CaMg2CdSe4 (Fmmm) was studied in MACE-MPA-0 (machine-learned potential), where its bulk modulus B equals 57 GPa. Pt3Au8 (C2/m) was studied in DFT-r2SCAN, where its D_calc equals 19.33 g/cm3, its ⟨dNN⟩ equals 2.852 Å, its lattice parameter along the a axis equals 9.049 Å, its b-axis lattice constant equals 4.102 Å, its lattice constant c equals 10.40 Å and its conventional unit-cell parameter β equals 105.9 deg. Mn2FeGa (F-43m) was studied in mBEEF (remark: doubtful), where its average volume per atom equals 12.4 A^3/atom. Hf5Ti3W6 (Pm) was studied in PET-OMat-S (machine-learned potential), where its bulk modulus B equals 152 GPa. Hf2TaMn3 (R-3m) was studied in MACE-MPA-0 (machine-learned potential) (remark: without LO-TO splitting), where its maximum zone-center phonon frequency (no LO-TO splitting) equals 254 cm-1. HfO2 (Fm-3m) (on the lattice of NpO2) was studied in DFT-PBEsol, where its ⟨dNN⟩ equals 2.304 Å and its ⟨d⟩ from the Hf site to its 8 NNs equals 2.304 Å. Ba2RuFeO6 (P4/mmm) (P4/mmm order with 33% unlike pairs) was studied in DFT-HSE06, where its total magnetic moment per atom equals 0.75 Bohr magnetons per atom. Within HSE12+SOC, La12Sn3Al (P4/mmm) is found to have an average volume per atom of 32.2 A^3/atom. Experiment gives TeO2 (Pbca) at ambient pressure an optical gap of 3.7 eV (optical absorption). beta-TeO2 (at 6 GPa) was studied in DD-r2SCANH, where its theoretical minimum direct energy gap equals 3.678 eV. TiWO5 (C2/c) was studied in DFT-PBEsol (remark: without LO-TO splitting), where its maximum zone-center phonon frequency (no LO-TO splitting) equals 1002 cm-1. Within TM, Ca4Zn2N2BiSb (P4/mmm) (+4.5% shear strain between [001] and [110]) is found to have a near-Fermi-level density of states (DOS, window half-width ≈ 0.2 eV) of 0.097 states/eV per atom, a strain energy per atom of 7.859 meV atom⁻¹ and a stress in shear of 2.784 GPa. Within GW (G0W0 from HSE06), BiGa2FeO6 (R3) (remark: not the ground state) is found to have a theoretical VBM–CBM gap of 3.63 eV. GaAlAs2 (C2/m) was studied in DFT-HSE06, where its theoretical minimum direct energy gap equals 1.112 eV. Within LDA+U, C4Cl3CoO4Ge (R3) (remark: doubtful) is found to have a hole effective mass (harmonic mean over directions) of 8.890 m_e. Sr2Ag2CoO2Se2 (I4/mmm) was studied in DFT-HSE06 (remark: doubtful), where its theoretical VBM–CBM gap equals 0.58 eV. Within SevenNet-l3i5 (machine-learned potential), TaZrSe2 (P63/mmc) is found to have an enthalpy of formation of -0.55 eV per atom. Cr4RuIr4 (Imm2) was studied in mBEEF (remark: doubtful: the average over energy may be far from the value at the Fermi level itself, and can even change the other way), where its near-Fermi-level density of states (DOS, window half-width ≈ 0.2 eV) equals 1.065 states/eV per atom. Within revTPSS, Pb2H3I (P-3m1) is found to have a near-Fermi-level density of states (DOS, window half-width ≈ 0.2 eV) of 0.029 states/eV per atom. Within rVV10, C2H4O2SSe (Pc) (at 6 GPa) (remark: without LO-TO splitting) is found to have a maximum zone-center phonon frequency (no LO-TO splitting) of 3169 cm-1. MgCd3SeTe3 (R3m) was studied in DFT-PBEsol, where its average volume per atom equals 32.2 A^3/atom. SmIr3B (Pm-3m) (+0.75% biaxial strain in the (001) plane) was studied in TM, where its total magnetic moment per atom equals 1.00 Bohr magnetons per atom. C2H8MnN2O4Te2 (P21/c) (at 8 GPa) was studied in r2SCAN+rVV10, where its maximum atom-resolved spin moment equals 4.225 Bohr magnetons. ZrNbMo2Cr4C4 (I4mm) (at 2.5 GPa) was studied in DFT-r2SCAN, where its volume change equals -0.900 %. SrYLuF8 (C2/c) was studied in DFT-PBEsol, where its average volume per atom equals 12.8 A^3/atom. Within SevenNet-l3i5 (machine-learned potential), MoPd7 (P-6m2) is found to have a bulk modulus B of 175 GPa. AuGaSeTe (P-6m2) was studied in r2SCAN+D3(BJ), where its near-Fermi-level density of states (DOS, window half-width ≈ 0.2 eV) equals 0.324 states/eV per atom. Within HSEsol, a two-dimensional crystal of ScGeBiTe4 (remark: doubtful) is found to have an E_vac − E_VBM of 6.21 eV. Within DFT-HSE06, YRuZn4 (F-43m) is found to have an average volume per atom of 15.7 A^3/atom. Within DFT-PBEsol, SrCuNiP2 (F222) (F222 order) is found to have a near-Fermi-level density of states (DOS, window half-width ≈ 0.4 eV) of 0.323 states/eV per atom and a ΔE vs. I-4m2 order of -4.628 meV atom⁻¹. SrNi3O4 (Cmmm) was studied in DFT-PBEsol, where its average volume per atom equals 12.7 A^3/atom. Within DFT-r2SCAN, Fe3Pt2Pd (P4/mmm) (spins parallel) is found to have a near-Fermi-level density of states (DOS, window half-width ≈ 0.4 eV) of 0.619 states/eV per atom, a spin polarization around the Fermi energy of -57.90 % and a maximum atom-resolved spin moment of 3.284 Bohr magnetons. Within OFR2, Mn2CoSn (F-43m) (at 15 GPa) (remark: doubtful) is found to have a near-Fermi-level density of states (DOS, window half-width ≈ 0.2 eV) of 0.819 states/eV per atom, an average electron speed at the Fermi level of 1.470 10⁵ m/s, a spin polarization around the Fermi energy of 97.78 % and a maximum atom-resolved spin moment of 2.965 Bohr magnetons.